B2CTe (R3m), atomically thin sheet, 2-layer
functional: r²SCAN+rVV10+SOC
DOS near E_F (about ±0.2 eV): 0.242 states/eV per atom

rutile VO2 (P42/mnm)
functional: DFT (PBE)
atomic volume: 9.9 Å³/atom
measured: volume = 9.77 Å³/atom (diffraction)

L12 Fe3Ni(111) surface (Pm-3m), 8.0 Å thin film
functional: DFT (PBEsol)
surface energy γ: 2.49 J m⁻²

β-NaFeO2-type MgSiN2(010) surface, 16.2 Å thin film
functional: LAK
remark: doubtful: it includes the strain energy of another functional's geometry
surface energy γ: 2.13 J m⁻²

ordered NiGe0.5Si0.5(010) surface (P21/m), 3.4 Å thin film
functional: RPBE
remark: doubtful: it includes the strain energy of another functional's geometry
surface energy γ: 1.35 J m⁻²

GeTiO4 (P-421m), Sc on the Ti site (Sc_Ti), 1-in-4 replacement
functional: AM05
remark: doubtful: it includes the strain energy of another functional's geometry
substitution energy: 1.12 eV

TaWS2Se2 (Pm), atomically thin sheet, 2-layer
functional: r²SCAN+rVV10
DOS near E_F (about ±0.2 eV): 0.449 states/eV per atom

CdHgSTe (P3m1), (11-20) surface, 8.7 Å film
functional: LAK
remark: doubtful: it includes the strain energy of another functional's geometry
surface energy γ: 0.14 J m⁻²

WC-type MoP(11-20) surface, 9.6 Å thin film
functional: DFT-LDA
average distance from each atom to its closest neighbor: 2.391 Å
extent of the slab's atomic coordinates along the surface normal: 8.223 Å
shortest interatomic distance d_min: 2.346 Å

TiW (P21/m)
functional: DFT-LDA
remark: doubtful: it includes the strain energy of another functional's geometry
enthalpy of formation: -0.02 eV per atom

Nb5C2N3 (P-6m2), B on the C site (B_C), 1-in-8 replacement
functional: DFT (PBEsol)
length of lattice vector a: 2.978 Å
c: 14.27 Å
mean dopant–neighbour distance over the 6 closest atoms: 2.257 Å
volume change per atom: 0.562 %

NiAgCu2 (I-4m2)
functional: DFT (PBEsol)
DOS near E_F (about ±0.2 eV): 0.478 states/eV per atom
mean Fermi speed: 5.770 10⁵ m/s
G_H: 50.15 GPa
aggregate Young's modulus Y (VRH): 136.7 GPa
elastic tensor component C11: 194.1 GPa
elastic tensor component C12: 153.8 GPa

BGa2Al3Sb6 (Cm)
functional: DFT (PBEsol)
computed electronic band gap: 0.65 eV

FeCo2(0001) surface (P-3m1), 12.3 Å thin film
functional: DFT (PBE)
magnetic moment: 1.96 μB/atom

corundum-type In2O3 (R-3c), (0001) surface, 7.2 Å film
functional: DFT (PBE)
remark: doubtful: it includes the strain energy of another functional's geometry
surface energy γ: 1.14 J m⁻²

GeSi3 (Pmma), (110) surface, 4.1 Å film, hydrogen-capped
functional: DFT (PBEsol)
electron affinity (EA): 3.14 eV

NiCu2Al3 (P-3m1), (10-10) surface, 3.6 Å film
functional: revPBE
DOS near E_F (about ±0.2 eV): 0.476 states/eV per atom

Ge3Si3N8 (R-3m), neutral Si-on-Ge antisite, 28-atom cell, from the pure elements
functional: PET-MAD-S 1.6 (machine-learned potential)
E_form: -2.61 eV

CsCl-type HfRu(110) surface, 6.8 Å thin film
functional: DFT (PBEsol)
work function: 4.50 eV

ordered Sc0.5Ga0.5N (P3m1)
functional: PET-OMat-S (machine-learned potential)
atomic volume: 13.2 Å³/atom

alpha-SnO (P4/nmm), sheet, 1 layer
functional: rev-vdW-DF2
ionization potential (IP): 5.60 eV
measured: SnO (P4/nmm): ionisation energy = 4.65 eV (film, p-type, measured in air, photoelectron spectroscopy in air)

B11 ZrAg (P4/nmm), (100) surface, 3.4 Å film
functional: DFT-LDA
work function: 3.82 eV

ordered W0.5Mo0.5Si2 (C2/m)
functional: DFT (PBE)
atomic volume: 13.6 Å³/atom

CdSe, (110) surface slab, slab thickness of about 13 Å
functional: HSE06@PBE
ionization potential (IP): 6.25 eV

SnPtS2Se2 (Pm), atomically thin sheet, 3-layer
functional: HSE06 hybrid DFT
computed smallest direct gap: 1.466 eV

MnFeGe2 (P21)
functional: DFT (PBE)
shortest interatomic distance d_min: 2.365 Å

ordered W0.5Mo0.5Se2 (P-6m2)
functional: GFN1-xTB (tight binding)
K_0: 49 GPa

A15 Cr3Si, neutral vacancy on the Si sublattice (V_Si), 32 atoms per supercell
functional: DFT-LDA
DOS near E_F (about ±0.4 eV): 0.674 states/eV per atom

Li3Ag(0001) surface (P63/mmc), 7.0 Å thin film
functional: WC
work function: 3.09 eV

TaNb3AsP3 (Pmm2), neutral vacancy on the Nb sublattice (V_Nb) (next to 4 As and 2 P), 32 atoms per supercell
functional: DFT (PBEsol)
DOS near E_F (about ±0.4 eV): 0.403 states/eV per atom

In2Al2N3P(010) surface (Cm), 8.8 Å thin film
functional: RPBE+D3
ionization potential (IP): 5.14 eV

ordered Ta0.8Nb0.2N (P-6m2)
functional: WC
DOS near E_F (about ±0.4 eV): 0.071 states/eV per atom